First-principles data

- α-PbO2-type SnO2 (space group Pbcn): vdW-DF theoretical smallest direct gap 0.444 eV [experiment: SnO2 (Pbcn): band gap 3.74 eV (film, optical transmission)]
- ordered Mg0.5Zn0.5GeO3 (space group R3): r2SCAN+rVV10 theoretical smallest direct gap 3.954 eV
- LiNbO3-type MgO3Ti (space group R3c): DFT-LDA theoretical smallest direct gap 3.538 eV [experiment: MgO3Ti (R-3): band gap 3.7 eV (298 K)]
- InGaAlP3 (indium gallium aluminum phosphide) (space group Cm): WC theoretical smallest direct gap 1.535 eV